Simulation summary

According to GGA-PBEsol, fcc Pt has an elastic constant C44 of 74.83 GPa, a Drude plasma energy (mean over directions) of 8.898 eV, a resistivity times mean free path, ρλ (mean over directions) of 3.444 10⁻¹⁶ Ω m², a Poisson's ratio (Hill average) of 0.396, a longitudinal speed of sound in a polycrystal of 4.171 km/s and a transverse speed of sound in a polycrystal of 1.735 km/s. Experiment gives it a C44 of 76.5 GPa (single crystal, 300 K), a plasma energy of 5.15 eV (Drude fit by eye to infrared optical constants), a Poisson's ratio of 0.387 (polycrystal, 291 K, pure, cast), a longitudinal speed of sound of 4.15 km/s and a transverse speed of sound of 1730 m/s, or 1.73 km/s (293 K). At the GGA-PBEsol level, rock-salt ZrC (at 6 GPa) shows an elastic constant C44 of 159.5 GPa, a Poisson's ratio (Hill average) of 0.218, a longitudinal speed of sound in a polycrystal of 8.532 km/s, a transverse speed of sound in a polycrystal of 5.124 km/s and an elastic Debye temperature of 728.3 K. Experimentally, ZrC (Fm-3m) at ambient pressure has a C44 of 159.3 GPa (single crystal, 298 K, carbon-deficient, ZrC0.89 to ZrC0.94), a Poisson's ratio of 0.2 and a longitudinal speed of sound of 8.24 km/s (298 K). Experimentally, ZrC (NaCl type, Fm-3m) at ambient pressure has a Debye temperature of 617 K (298 K, diffraction, X-ray Debye-Waller factors).